First-principles data

When a neutral thallium antisite on the lead site in Tl2PbHfSe4 [C2/c] (32-atom supercell, elemental reference states) is calculated with rev-vdW-DF2 (remark: doubtful: it includes the strain energy of another functional's geometry), the defect formation energy is 0.9 eV.

When the (1 0 1) surface of Mg3PtAu2 [P4/mmm] (film thickness 6.0 Å) is calculated with GGA-PBEsol, the work function is 3.9 eV.

When a two-dimensional structure of lead monoxide [Pnma] (4 ML) is calculated with LAK, the hole mass (harmonic mean over directions) is 2.341 m_e.

We ran PET-MAD-S 1.6+D3(BJ) (machine-learned potential) on ordered YSc0.5Al0.5N2 [C2/m] and found that its energy of formation is -1.8 eV/atom.

We ran GGA-PBEsol on the (110) surface of CrAs2 [C2/m] (8.8 Å film) (remark: doubtful) and found that its surface energy is 1.2 J/m2.

When the (0 1 0) surface of CaCuBi [Pnma] (film thickness 9.2 Å) is calculated with r²SCAN, the electron affinity is 3.2 eV.

When CrPS4 [C2/m] is calculated with HSE, the largest spin moment on one atom is 2.842 μB. Experiment gives it an ordered moment of 2.8 μB (for Cr, give or take 0.1, at 3 K, by neutron diffraction, on a powder).

When the (10-10) surface of Fe3Sn [P6_3/mmc] (film thickness 9.3 Å) is calculated with r²SCAN, the work function is 4.6 eV.

We ran rev-vdW-DF2 on ordered InGaTe2.5S0.5 [Cm] and found that its volume is 31 Å³/atom.

When the (1 0 0) surface of ordered In0.6Ga0.4As0.4Sb0.6 [I-4m2] (film thickness 6.6 Å) is calculated with r2SCAN+rVV10, the calculated band gap is 0.0 eV.

We ran r2SCAN+D3(BJ) on a neutral V-on-W antisite (site 2 of 2) in WVS2Se2 [Pm] (24-atom cell, from the pure elements) and found that its defect formation energy is -0.2 eV.

When the (10-11) surface of Rh2Ni3 [R-3m] (8.9 Å film) is calculated with GGA-PBEsol, the density of states within about 0.2 eV of the Fermi level is 1.720 states/eV per atom, the spin polarisation near the Fermi level is -31.98 % and the largest spin moment on one atom is 0.765 μB.

We ran PET-OMAD-S (machine-learned potential) on GaAl4N5 [Immm] (remark: without LO-TO splitting) and found that its top optical phonon is 766 cm-1.

We ran r²SCAN on magnesium replacing sodium (5-fold site) in disodium manganese diphosphate [P-1] (1 of 8 replaced) and found that its substitution energy is 1.4 eV.

We ran r²SCAN on a neutral missing boron atom (site 1 of 2) in Al3B2As5 [R3m] (70-atom supercell, elemental reference states) (remark: doubtful: the cells may differ in a second way, such as a distortion that only some of them made, so their differences needn't come from the stated change) and found that its defect formation energy is 1.2 eV.

When ScTaS4 [P2/m] is calculated with HSE06+D3, the lattice constant a is 5.912 Å, the lattice constant b is 3.531 Å, the lattice constant c is 6.199 Å, the density is 4.545 g/cm³, the mean distance to the nearest neighbour is 2.450 Å and the β of the conventional cell is 90.03 °.

When a neutral missing selenium atom (next to 3 Cd and 1 Hg) in Cd5HgS3Se3 [P3m1] (48-atom supercell, elemental reference states) is calculated with r²SCAN, the defect formation energy is 2.0 eV.

When a two-dimensional structure of Hf6Zr2Ti2Se19Cl is calculated with GGA-PBEsol, the lattice constant a is 7.326 Å, the lattice constant b is 15.96 Å and the height between the outermost atoms is 3.325 Å.

When the (100) surface of BaPtSi3 [I4mm] (8.8 Å film) is calculated with r²SCAN, the work function is 3.6 eV.

We ran vdW-DF3-opt1 on the (1 0 1) surface of Cu2SiSe4 [I-42m] (film thickness 14.2 Å) and found that its work function is 5.7 eV.

We ran r²SCAN on a neutral gold antisite on the scandium site in ScAu4Zn2Al [R-3m] (32-atom supercell, elemental reference states) and found that its defect formation energy is 2.2 eV.

When the (1 0 0) surface of CoNi3 [Imm2] (film thickness 6.1 Å) is calculated with GGA-PBEsol, the net moment is 1.0 μB/atom.

We ran mBEEF on a (010) film of Sc6Au5Ag (about 7 Å thick ({110} on the underlying cubic axes), with Li for the outermost Au) and found that its density of states within about 0.2 eV of the Fermi level is 1.291 states/eV per atom.

When a neutral Ti vacancy in TiP2S6 [R3] (36-atom cell, from the pure elements) is calculated with HSE06+D3(BJ) (remark: doubtful: it includes the strain energy of another functional's geometry), the defect formation energy is 9.4 eV.

When a neutral interstitial oxygen atom in Sc6AsP2Sb3 [C2/m] (36-atom simulation cell) is calculated with r²SCAN, the density of states within about 0.4 eV of the Fermi level is 0.229 states/eV per atom.

We ran HSE on a neutral H vacancy (site 2 of 2) in H2CuSeO5 [P-1] (36-atom cell, from the pure elements) (remark: doubtful: it includes the strain energy of another functional's geometry) and found that its defect formation energy is 3.5 eV.

When the (1 0 0) surface of Hf2Nb2CN2 [Imm2] (film thickness 6.6 Å) is calculated with GGA-PBEsol, the density of states within about 0.2 eV of the Fermi level is 0.531 states/eV per atom.

We ran HSE on tungsten replacing tantalum in K3ScTa2O9 [P-3m1] (dopant: W, 25%) and found that its density of states within about 0.4 eV of the Fermi level is 0.392 states/eV per atom.

We ran r2SCAN-L on molybdenum replacing tungsten in WZn6 [Fm-3m] (1 of 4 replaced) and found that its density of states within about 0.4 eV of the Fermi level is 0.552 states/eV per atom.

We ran r2SCAN+rVV10 on ZrVTe4 [P2/m] and found that its net moment is 0.2 μB/atom.

We ran PET-OMAD-S (machine-learned potential) on HfTiBi [Pnma] and found that its bulk modulus is 110 GPa.

We ran r2SCAN+rVV10 on the (100) surface of ZrNi2Si2 [P4/nmm] (7.6 Å film) and found that its work function is 4.5 eV.